revPBE run on Rb3Y2P3 in R-3m finished: formation energy = -0.6 eV/atom
PW91 run on LaScAl2O6 in P-3m1 finished: mean electron effective mass = 0.42 m_e
HSE06@PBE run on α-B in R-3m, -0.75% axial strain in the [1-100] direction finished: calculated smallest direct gap = 2.410 eV; vs lab value: B (amorphous): smallest direct gap = 2.08 eV (298 K, onset of direct absorption, tentative assignment, 0.37 um film, optical absorption)
DFT-r2SCAN run on SnSi7 in Cm, +4.5% axial strain in the [100] direction finished: volume = 22 Å³/atom
DFT-PBEsol run on L10 PdZn in P4/mmm, +1% uniaxial strain along [100] finished: lattice constant c = 3.322 Å, density = 10.35 g/cm³, mean distance to the nearest neighbour = 2.628 Å, shortest distance from Pd to its first shell of neighbours = 2.628 Å, longest distance from Pd to its first shell of neighbours = 2.895 Å, mean transverse strain = -0.348 %; vs lab value: unstrained PdZn (P4/mmm): a = 2.899, c = 3.346 Å (diffraction)
SevenNet-0 (machine-learned potential) run on Ag2In3 in C2/m finished: shear modulus (Hill average) = 4.02 GPa, Young's modulus (Hill average) = 11.76 GPa, Poisson's ratio (Hill average) = 0.461, longitudinal speed of sound in a polycrystal = 2.613 km/s, transverse speed of sound in a polycrystal = 0.703 km/s, elastic Debye temperature = 84.13 K
DFT-PBE run on NbZr2O6 in P-3m1, +1% biaxial strain in the (11-20) plane finished: lattice constant a = 3.610 Å, lattice constant c = 8.886 Å, density = 6.213 g/cm³, mean distance to the nearest neighbour = 2.186 Å, shortest distance from Zr to its first shell of neighbours = 2.202 Å, longest distance from Zr to its first shell of neighbours = 2.253 Å
PET-MAD-S 1.6 (machine-learned potential) run on Sn2GeSi in C2/m finished: volume = 28 Å³/atom
HSE06@PBE run on MgCdZn4O6 in Cm finished: calculated band gap = 2.5 eV
DFT-PBEsol run on HfZrSi2O8 in I-4 finished: calculated smallest direct gap = 4.429 eV
HSE06@PBE run on Cd2SeSO8 in Pm, +2% equibiaxial strain in (001) finished: calculated band gap = 3.9 eV
GW (G₀W₀@PBEsol) run on TiPtSi in F-43m, +1% uniaxial strain along [001] finished: calculated smallest direct gap = 2.265 eV
rev-vdW-DF2 run on Hf5Pt3Si8 in Pm finished: density of states within about 0.4 eV of the Fermi level = 0.360 states/eV per atom
PET-OMat-S (machine-learned potential) run on HfNb4C2N3 in R3m finished: volume = 11 Å³/atom
AM05 run on Cd4TeO7 in F-43m finished: volume = 17 Å³/atom
HSE06@PBE run on AlGaAs2 in P3m1 finished: calculated smallest direct gap = 1.464 eV